Simulation summary

cubic Y2CuIn intermetallic (space group Fm-3m) was studied in r2SCAN (remark: without LO-TO splitting), where its highest phonon wavenumber at q = 0 (without LO–TO splitting) equals 153 cm-1.
fluorite CeO2 (-4.5% biaxial strain in the (110) plane) was studied in HSE06, where its theoretical minimum direct band gap equals 3.790 eV. In experiments on unstrained CeO2 (fluorite, Fm-3m), the smallest direct gap is 3.37 eV (powder, diffuse reflectance).
trigonal Pt3SeS3Te2 (space group P3m1) was studied in r²SCAN+D3(BJ), where its average DOS within approximately ±0.2 eV of the Fermi level equals 0.318 states/eV per atom.
Within HSE06, monoclinic Sr2CdPAs (space group P2_1/m) (remark: doubtful: a reported test of magnetic order or of stability may not show what is said of it) is found to have a highest Gamma-point phonon wavenumber of the calculated cell of 290.3 cm-1.
cubic La4InAgS8 (lanthanum indium silver sulfide) (space group F-43m) was studied in PBEsol, where its formation enthalpy equals -1.57 eV/atom.
TaSi (space group Pnma) (+1% uniaxial strain along [001]) was studied in vdW-DF2, where its average DOS within approximately ±0.2 eV of the Fermi level equals 0.597 states/eV per atom, its strain energy equals 1.165 meV/atom and its uniaxial stress (+ tensile, − compressive) equals 2.567 GPa.
Within PBEsol, orthorhombic IrRuPt2O8 (iridium ruthenium platinum oxide) (space group Immm) (remark: doubtful: the cell and its end members may not have kept one structure) is found to have an E_mix (ref. RuPtO4 and IrPtO4, both Cmmm) of -3.166 meV/atom.
Within HSE06, VMoSe4 (space group P-6m2) is found to have a theoretical bandgap energy of 0.31 eV.
Within PBEsol, rhombohedral Hf2CrMn3 intermetallic (space group R-3m) is found to have a formation enthalpy of -0.25 eV/atom.
Within PBEsol, trigonal Al4P3Sb (space group P3m1) is found to have a mean atomic volume of 22.4 Å^3/atom.
tetragonal Pt8NiPd intermetallic (space group P4/m) (+1.6% biaxial strain in the (001) plane, other dimensions held) was studied in PBEsol, where its magnetic moment per atom equals 0.18 μB per atom.
tetragonal TiSnO4 (titanium tin oxide) (space group I4_1md) was studied in PBEsol, where its theoretical minimum direct band gap equals 1.696 eV.
Within PBEsol, orthorhombic HfNbN2 (hafnium niobium nitride) (space group Pmm2) is found to have a mean atomic volume of 11.2 Å^3/atom.
Within PBEsol, LaYAgZn (space group F-43m) is found to have a Debye characteristic temperature from elastic data of 213.6 K.
monoclinic OsHBr6 (space group C2/m) (at 4 GPa) was studied in LDA, where its magnetic moment per atom equals 0.00 μB per atom.
BaPt2As2 (space group I4/mmm) was studied in PBEsol, where its lowest optical-branch frequency at the BZ center (negative for an imaginary mode) equals 89.22 cm-1, its e-ph resistivity at 300 K (I ∥ ab) equals 18.30 μΩ-cm, its ρc (phonon-limited, 300 K) equals 36.77 μΩ-cm, its electron-phonon coupling parameter equals 0.531 and its mean free path of electrons at 300 K equals 6.646 nm.
Within HSE06, monoclinic CaZrGeO5 (space group C2/c) is found to have a theoretical bandgap energy of 5.69 eV.
HfPdCuIn (space group F-43m) (+3% biaxial strain in the (110) plane) was studied in HSE03, where its average DOS within approximately ±0.2 eV of the Fermi level equals 0.330 states/eV per atom, its mean Fermi speed equals 5.729 10⁵ m/s, its strain energy equals 20.72 meV/atom and its mean in-plane normal stress in the tension-positive convention equals 6.110 GPa.
Within PBEsol, rhombohedral SrAg6F8 (strontium silver fluoride) (space group R-3) is found to have a Debye characteristic temperature from elastic data of 175.6 K.
Ta2NbN3 (space group Amm2) was studied in PBEsol, where its Debye characteristic temperature from elastic data equals 655.7 K.
VMo5 (space group Cmmm) was studied in PBEsol, where its mean atomic volume equals 14.9 Å^3/atom.
monoclinic Pt2SSe3 (space group Cm) (at 6 GPa) was studied in rVV10, where its mean atomic volume equals 19.2 Å^3/atom.
Within r2SCAN, orthorhombic ScRhCuAu intermetallic (space group Pmmm) is found to have a mean atomic volume of 15.2 Å^3/atom.
Within r2SCAN, monoclinic PtClBr3 (space group Cc) is found to have a mh* (harmonic average over directions) of 1.755 m₀.
cubic Sn3InO (tin indium oxide) (space group Pm-3m) was studied in LDA, where its formation enthalpy equals -0.41 eV/atom.
tetragonal AgAlSe2 (silver aluminum selenide) (space group P-4m2) (-1.2% biaxial strain in the (001) plane) was studied in PBEsol+D3(BJ), where its theoretical minimum direct band gap equals 0.798 eV. In the lab, unstrained AgAlSe2 (chalcopyrite, I-42d) shows a band gap of 2.55 eV.
cubic ErMnIr4 intermetallic (space group F-43m) was studied in PBEsol (remark: not the ground state), where its mass per unit volume equals 16.62 g cm⁻³, its ⟨dNN⟩ equals 2.742 Å, its a equals 7.344 Å and its average nearest-neighbor distance at the 6-coordinate Ir site equals 2.596 Å.
RhNi2Mg3 (space group P4/mmm) was studied in optB88-vdW, where its average DOS within approximately ±0.2 eV of the Fermi level equals 0.399 states/eV per atom.
Within r²SCAN+SOC, hexagonal Sc2PBi (space group P6_3/mmc) is found to have an average DOS within approximately ±0.2 eV of the Fermi level of 0.459 states/eV per atom.
Within PBEsol, CaZnSn (space group P4/nmm) is found to have an average DOS within approximately ±0.2 eV of the Fermi level of 0.217 states/eV per atom, a GH of 26.30 GPa, a polycrystalline Young's modulus (Hill) of 66.87 GPa, an elastic stiffness coefficient c11 of 88.06 GPa, an elastic stiffness coefficient c12 of 22.90 GPa and an elastic stiffness coefficient c13 of 33.80 GPa.
Within MN12-SX, orthorhombic Al2SSe2 (space group Imm2) (on the lattice of Ga2SSe2) is found to have a theoretical bandgap energy of 3.31 eV.
Within r2SCAN, orthorhombic CsAgO2 (cesium silver oxide) (space group Pmmm) is found to have a theoretical bandgap energy of 0.80 eV.